{"compound": "AlLa5O9", "space_group": "P3m1", "method": "AM05", "remark": "doubtful", "harmonic average of the effective mass of holes over crystal directions [m_e]": 7.321}
{"compound": "TiNbO4", "space_group": "Pmn21", "system": "-2.4% biaxial strain in the (100) plane", "method": "DFT (PBE)", "electronic DOS in a window of about ±0.4 eV centered on the Fermi energy [states/eV per atom]": 0.483}
{"compound": "rhombohedral BaTiO3", "space_group": "R3m", "system": "at 6 GPa", "method": "GLLB-SC", "theoretical lowest direct bandgap [eV]": 4.488, "expt.": "BaTiO3 (P4mm) at ambient pressure: smallest direct gap = 3.05 eV (298 K, optical absorption)"}
{"compound": "Al2SiO5", "space_group": "Cmcm", "method": "r2SCAN meta-GGA", "remark": "doubtful: it includes the strain energy of another functional's geometry", "energy relative to the P-1 phase [meV atom⁻¹]": 109.4}
{"compound": "SrRbBr2I", "space_group": "P4/mmm", "method": "DFT (PBEsol)", "electron band mass [m_e]": 0.37}
{"compound": "Ti8Si5Ge3", "space_group": "C2/m", "system": "-3% biaxial strain in the (100) plane", "method": "optB88-vdW", "strain energy per atom [meV atom⁻¹]": 19.25, "direction-averaged in-plane stress σip (positive for tension) [GPa]": -6.655}
{"compound": "MgSnO2", "system": "freestanding sheet, at the lattice parameters of SnCdO2", "method": "PW91", "remark": "doubtful", "CBM depth below vacuum [eV]": 2.02}
{"compound": "Al3As2Sb", "space_group": "I-4m2", "system": "+0.75% strain applied along the [001] axis", "method": "DFT (PBE)", "harmonic average of the effective mass of holes over crystal directions [m_e]": 0.196, "strain energy per atom [meV atom⁻¹]": 0.272, "stress along the uniaxial loading direction (positive for tension) [GPa]": 0.486}
{"compound": "antifluorite K2Te", "method": "DFT (PBEsol)", "electron band mass [m_e]": 0.29}
{"compound": "WMoO6", "space_group": "Amm2", "system": "biaxially strained by +0.8% in the (001) plane", "method": "PET-OMat-S (machine-learned potential)", "average volume per atom [Å3/atom]": 14.5}
{"compound": "4H-Si", "method": "PET-MAD-S 1.6 (machine-learned potential)", "average volume per atom [Å3/atom]": 20.2, "expt.": "Si (Fd-3m): volume = 20.02 Å³/atom (300 K, diffraction)"}
{"compound": "NaYBi6", "space_group": "P4/mmm", "system": "-3% biaxial strain in the (001) plane", "method": "DFT (PBEsol)", "electronic DOS in a window of about ±0.2 eV centered on the Fermi energy [states/eV per atom]": 0.493, "direction-averaged in-plane stress σip (positive for tension) [GPa]": -1.901}
{"compound": "PbGe", "space_group": "F-43m", "method": "DFT-LDA", "D(EF) [states/eV per atom]": 0.157, "average Fermi velocity [10⁵ m/s]": 8.608}
{"compound": "Al5Rh", "space_group": "Amm2", "system": "+3% strain applied along the [010] axis", "method": "MACE-MPA-0 (machine-learned potential)", "strain energy per atom [meV atom⁻¹]": 3.796, "stress along the uniaxial loading direction (positive for tension) [GPa]": 2.474}
{"compound": "paraelectric NbLiO3", "method": "r2SCAN meta-GGA", "remark": "doubtful: it includes the strain energy of another functional's geometry", "energy relative to the R3c phase [meV atom⁻¹]": 33.63}
{"compound": "TiSiO4", "space_group": "P2", "method": "AM05", "theoretical lowest direct bandgap [eV]": 3.566}
{"compound": "SnSi7", "space_group": "Amm2", "system": "biaxially strained by +1% in the (001) plane", "method": "r2SCAN meta-GGA", "average volume per atom [Å3/atom]": 22.0}
{"compound": "CrNb2Si6", "space_group": "C222", "method": "DFT (PBEsol)", "density ρ [g/cc]": 5.535, "mean nearest-neighbour distance [Å]": 2.501, "cell length a [Å]": 4.625, "b [Å]": 8.162, "c [Å]": 6.459, "mean distance d_avg of the 10 nearest atoms from the Nb site [Å]": 2.652}
{"compound": "MnCdSe2", "space_group": "I4_1/amd", "method": "DFT (PBE)", "density ρ [g/cc]": 6.214, "mean nearest-neighbour distance [Å]": 2.751, "cell length a [Å]": 7.896, "c [Å]": 11.15, "mean distance d_avg of the 6 nearest atoms from the Cd site [Å]": 2.861}
{"compound": "InAgClBr", "space_group": "Amm2", "method": "LDA (VWN)", "theoretical band gap Eg [eV]": 0.92}
{"compound": "VSn3S7Se", "space_group": "P3m1", "method": "rev-vdW-DF2", "cell length a [Å]": 3.622, "c [Å]": 23.39, "density ρ [g/cc]": 4.438, "mean nearest-neighbour distance [Å]": 2.553, "minimum first-shell distance around Sn [Å]": 2.576, "longest Sn–neighbour distance in the first coordination sphere [Å]": 2.681}
{"compound": "VLiO2", "space_group": "I4_1/amd", "system": "+2.4% strain applied along the [110] axis", "method": "DFT (PBE)", "magnetization M [μB/atom]": 0.00}
{"compound": "CrAgS2", "space_group": "R3m", "method": "DFT-LDA", "largest on-site spin moment [μB]": 2.653, "expt.": "ordered moment = 2.66 μB (for Cr, 1.5 K, neutron powder diffraction)"}
{"compound": "beta-Ge3N4", "method": "DFT (PBE)", "lowest ω_opt(Γ) (< 0 if imaginary) [cm⁻¹]": 104.6}